Computed values

tetragonal RuMnAs (space group P4/nmm)
functional: r2SCAN meta-GGA
volume: 15.9 Å³/atom
measured: RuMnAs (P-62m): volume = 14.76 Å³/atom (diffraction)

hexagonal Fe6SiP2 (space group P-6)
functional: r2SCAN meta-GGA
magnetocrystalline anisotropy field from self-consistent r2SCAN calculations: 2.2 T
dimensionless magnetic hardness calculated self-consistently with r²SCAN: 0.90
theoretical maximum BH product from self-consistent r2SCAN calculations: 357 kJ/m³
r²SCAN-calculated μ_0M_s: 1.34 T

tetragonal BeLa2O4 (space group I-42d)
functional: r2SCAN meta-GGA
calculated energy band gap: 3.43 eV

cubic CoFeSi (space group F-43m)
functional: r2SCAN meta-GGA
maximum magnetic moment on an individual atom: 2.73 μB
μ_0M_s: 0.91 T
modulus of the electron spin polarization P(E_F): 100 %
magnetic energy difference ΔE = E_other − E_FM (lowest-energy other order): 101 meV per magnetic atom

rhombohedral FeMn3BaF11 (space group R3)
functional: r2SCAN meta-GGA
shear modulus: 17 GPa
Young's modulus: 43 GPa

Pb4Fe3ScO4(BO3)4 (space group P-1)
functional: r²SCAN+U+rVV10
volume: 12.7 Å³/atom

orthorhombic ZrAlMnO5 (space group Cmc21)
functional: r²SCAN+U
remark: the magnetic order is undecided
magnetic moment: 0.50 μ_B/atom

tetragonal dicopper selenide (space group P43212)
functional: derived from r²SCAN and from the RPA on formation and cohesion (on r²SCAN's orbitals)
shift in formation energy E_f on going from DFT to RPA: -0.07 eV atom⁻¹

orthorhombic Pd2IrFe3 (space group Cmmm)
functional: r2SCAN meta-GGA
shear modulus: 80 GPa
Young's modulus: 211 GPa

LiMg8Mn2ScV3O15 (space group Cm)
functional: r²SCAN+U
volume: 9.8 Å³/atom

tetragonal PbPd5Co2SeS (space group I4mm), (114) facet
functional: r2SCAN meta-GGA
specific surface energy: 0.90 J/m2

trigonal bismuth uranate (space group P-3m1)
functional: r²SCANh
calculated energy band gap: 2.47 eV

TaOsIr (space group Pnma)
functional: r2SCAN meta-GGA
shear modulus: 163 GPa
Young's modulus: 418 GPa

trigonal Mn2N3 (space group P-3m1), transition: Néel
functional: r²SCAN linear response
mean-field Néel temperature T_N from linear-response theory: 668 K

cubic AgRu2Ge (space group Fm-3m)
functional: r2SCAN meta-GGA
formation energy: 0.29 eV atom⁻¹

hexagonal MnFeO3H (space group P63mc)
functional: r²SCAN+U+rVV10
magnetic moment: 0.00 μ_B/atom